Computed values

| compound | symmetry | system | measured | method | remark | result |
|---|---|---|---|---|---|---|
| Zn₂Cd₄SeTe₅ | #156 | - | - | r²SCAN | - | CBM effective mass 0.10 m₀ |
| ScYN₂ | #99 | - | - | r²SCAN | - | lowest ω_opt(Γ) (< 0 if imaginary) 55.51 cm⁻¹ |
| IrCu₈ | #139 | +0.75% strain applied along the [110] axis | - | r²SCAN | - | volume per atom 11.8 A^3/atom |
| Y₃PdAl₃Si₂ | #189 | - | - | LDA | - | mean density of states in a window of roughly ±0.2 eV centred on EF 0.395 states/eV per atom |
| Li₃AgAu₂At₆ | #157 | - | - | PET-MAD-S 1.6 (machine-learned potential) | - | maximum zone-centre phonon frequency ω_max of the modelled cell 266.9 cm⁻¹; ΔH_mix relative to LiAgAt₂ (P3m1) and LiAuAt₂ (P3m1) -0.680 meV atom⁻¹ |
| BaSrLaRuO₆ | #146 | - | - | GAM | not the ground state | directionally averaged hole effective mass (harmonic mean) 3.239 m₀; largest on-site spin moment 2.118 μB; ΔH_mix relative to Ba₂LaRuO₆ (R3̄) and Sr₂LaRuO₆ (R3̄) 5.488 meV atom⁻¹ |
| Cd₂GeO₄ | #12 | - | Cd2GeO4 (amorphous): optical gap 3.4 eV | HSE06 | - | theoretical bandgap energy 2.01 eV |
| MoNi₂Al | #123 | - | - | AM05 | - | volume per atom 12.1 A^3/atom |
| SbAs₃N₄O₄ | #1 | - | - | PBEsol | - | bulk modulus 34 GPa |
| MgCdSe₂ | #115 | under biaxial strain of -1.2% in the (001) plane | - | LDA | - | total energy per atom referenced to zero strain 1.070 meV atom⁻¹; average of the two in-plane principal stresses (tension taken as positive) -0.543 GPa |
| Ta₂Pb | #139 | - | - | r²SCAN+SOC | - | mean density of states in a window of roughly ±0.2 eV centred on EF 0.371 states/eV per atom; mean magnitude of the group velocity on the Fermi surface 4.827 10⁵ m/s |
| KPS₂ | #164 | - | - | PBEsol | - | elastic stiffness constant C13 28.41 GPa; elastic stiffness constant C33 102.7 GPa; elastic stiffness constant C44 29.85 GPa; median optical transition energy 3.137 eV; Poisson's ratio (Hill) 0.236; longitudinal sound velocity vl (polycrystalline) 6.020 km/s |
| Mg₂Si | #225 | +2.4% axial strain along [001] at fixed cross-section | unstrained Mg2Si (Fm-3m): highest zone-centre phonon 267 cm⁻¹ (at 300 K) | WC | without LO-TO splitting | maximum zone-center phonon frequency (no LO-TO splitting) 267 cm⁻¹ |
| Ti₃CuAl₂ | #10 | - | - | PBEsol | without LO-TO splitting | maximum zone-center phonon frequency (no LO-TO splitting) 359 cm⁻¹ |
| hexagonal InGaO₃ | - | - | volume 11.42 Å³/atom (diffraction) | MACE-MPA-0 (machine-learned potential) | - | volume per atom 12.0 A^3/atom |
| Sr₂Li₂CoO₂S₂ | #139 | +1.5% strain applied along the [001] axis | - | HSE06 | - | magnetic moment per atom 0.30 μB/atom |